Simulation summary

GGA-PBE run on IrPtGe2 (space group Pmc21, no. 26), (010) in-plane biaxial strain of -1.2% finished: unit-cell parameter a = 3.680 Å, lattice parameter b = 6.356 Å, c-axis length = 5.538 Å, calculated density = 13.66 g/cm³, average nearest-neighbour interatomic distance = 2.486 Å, shortest Ge–X distance (X in the first shell) = 2.483 Å
MACE-MPA-0 (machine-learned potential) run on HfTiSi4 (space group Amm2, no. 38), [100] axis strained uniaxially by +1% finished: total energy per atom referenced to zero strain = 1.288 meV/atom, applied uniaxial stress (σ > 0 for tension) = 2.707 GPa
r²SCAN run on NaNiAsO4 (space group R-3, no. 148) finished: maximum spin magnetic moment on a single atom = 1.690 μ_B
PET-OMat-S (machine-learned potential) run on Hg2Sn2S3Te (space group Pmmm, no. 47) finished: formation energy from the elements = -0.18 eV atom⁻¹
GGA-PBE run on HfTiV2N4 (space group P2/m, no. 10) (remark: doubtful: it includes the strain energy of another functional's geometry) finished: formation energy from the elements = -1.41 eV atom⁻¹
r²SCAN run on B2 LiMg (space group Pm-3m) finished: D(E) averaged from about 0.2 eV below to about 0.2 eV above EF = 0.391 states/eV per atom, average electron speed at the Fermi level = 9.910 10⁵ m/s
HSE06+D3(BJ) run on Sb2Se2Te, two-dimensional structure, biaxial strain ε∥ = +2.25% (remark: doubtful: it includes the strain energy of another functional's geometry) finished: total energy per atom referenced to zero strain = 17.66 meV/atom
GGA-PBEsol run on InAl4Sb5 (space group R3m, no. 160) (remark: without LO-TO splitting) finished: highest optical phonon frequency at Γ = 323 cm-1
GGA-PBEsol run on ThPt2Ge2 (space group I4/mmm, no. 139) (remark: without LO-TO splitting) finished: highest optical phonon frequency at Γ = 265 cm-1
GGA-PBE run on HfZrGeO6 (space group P3m1, no. 156) (remark: doubtful) finished: electron effective mass m* = 1.00 m₀
r2SCAN+rVV10 run on L10 TiAl finished: volume = 16.0 Å³/atom
r2SCAN+rVV10 run on Se (space group Pm-3m, no. 221) finished: volume = 22.0 Å³/atom [lab value: Se (P21/c): volume 30.28 Å³/atom (diffraction)]
PBE0@PBE run on tetragonal rutile SnO2 finished: calculated direct band gap = 3.442 eV [lab value: band gap 3.6 eV (bulk)]
GGA-PBE run on NaBiS2 (space group P4/mmm, no. 123) finished: energy per atom referenced to the Fdd2 atomic arrangement = 82.63 meV/atom
GGA-PBEsol run on CdHgS2 (space group P-4m2) finished: bulk elastic modulus = 61 GPa
AM05 run on TaNbN2 (space group Pmm2), at 6 GPa finished: D(E) averaged from about 0.2 eV below to about 0.2 eV above EF = 0.069 states/eV per atom
GGA-PBEsol run on Ni2InSn (space group P4mm, no. 99), at p = 4 GPa finished: unit-cell parameter a = 3.424 Å, c-axis length = 5.296 Å, calculated density = 9.385 g/cm³, average nearest-neighbour interatomic distance = 2.503 Å
revPBE+D3(BJ) run on romarchite (SnO) finished: frequency of the lowest Γ-point optical mode (negative values denote imaginary frequencies) = 105.8 cm-1
HSE06 run on CdSiO3 (space group Pmn21) finished: calculated direct band gap = 3.422 eV [lab value: CdSiO3 (P21/c): band gap 5.1 eV (powder, 10 K, synchrotron UV-VUV luminescence excitation edge)]
GGA-PBE run on Mn2SbCd (space group P-6m2) finished: net magnetic moment μ = 1.82 μ_B/atom
CHGNet 0.3.0+D3(BJ) (machine-learned potential) run on anosovite-type Ta3N5, (001) in-plane biaxial strain of -2.4% finished: volume = 12.6 Å³/atom [lab value: unstrained Ta3N5 (Cmcm): volume 12.73 Å³/atom (diffraction)]
LDA run on Sr2SnTiO6 (space group P4/mmm, no. 123), at p = 12 GPa finished: volume = 11.7 Å³/atom
GGA-PBE run on YInN2 (space group P4/nmm, no. 129), [110] axis strained uniaxially by +0.8% finished: volume = 14.0 Å³/atom
PBE+D3(BJ) run on W2TiMoSe8 (space group Pmm2, no. 25), at p = 0.5 GPa finished: D(E) averaged from about 0.4 eV below to about 0.4 eV above EF = 0.319 states/eV per atom